DFT results

| formula | space group | case | observed | method | V/N [Å3/atom] |
|---|---|---|---|---|---|
| intermetallic MoPt | P4/mmm | - | - | PET-OMat-S (machine-learned potential) | 15.4 |
| HgZn₄STe₄ | R3m | - | - | HSE | 28.3 |
| indium gallium aluminum nitride InGaAlN₃ | Cm | - | - | HSE | 12.2 |
| Ta2Nb7 | C2/m | - | - | PET-MAD-S 1.6 (machine-learned potential) | 18.2 |
| lanthanum platinum boride LaPt₃B | P4mm | - | - | PET-OMAD-S (machine-learned potential) | 16.5 |
| barium lutetium silver selenide BaLuAgSe₃ | Cmcm | - | - | GGA-PBEsol | 25.3 |
| cesium potassium iridium hydride Cs₂KIrH₆ | Fm3̄m | - | - | r²SCAN | 17.3 |
| rubidium cadmium tin bromide Rb₂CdSnBr₆ | R3 | - | - | GGA-PBEsol | 34.2 |
| TiHfGa6 | P4/mmm | - | - | PET-OMat-S (machine-learned potential) | 16.7 |
| ZnCd2S2Se | P1 | - | - | Stillinger-Weber (force field) | 23.2 |
| tantalum niobium silicide TaNb₅Si₂ | P4̄m2 | - | - | PET-MAD-S 1.6 (machine-learned potential) | 16.7 |
| lead mercury zinc selenide PbHg₂Zn₂Se₅ | I4̄m2 | - | - | HSE | 28.5 |
| corundum-type vanadium trioxide | - | (101̄0) biaxial strain, ε = -3.6% | unstrained V2O3 (R-3c): volume = 9.91 Å³/atom (diffraction) | HSE | 9.8 |
| intermetallic Pt₂Pd₂Ag | C2/m | - | - | GAM | 16.4 |
| potassium lanthanum niobium oxide KLa₂NbO₆ | C2/m | - | - | r2SCAN+rVV10+SOC | 15.6 |
| β-V2O5 | P21/m | - | V2O5 (Pmmn): volume = 12.91 Å³/atom (diffraction) | rVV10 | 11.6 |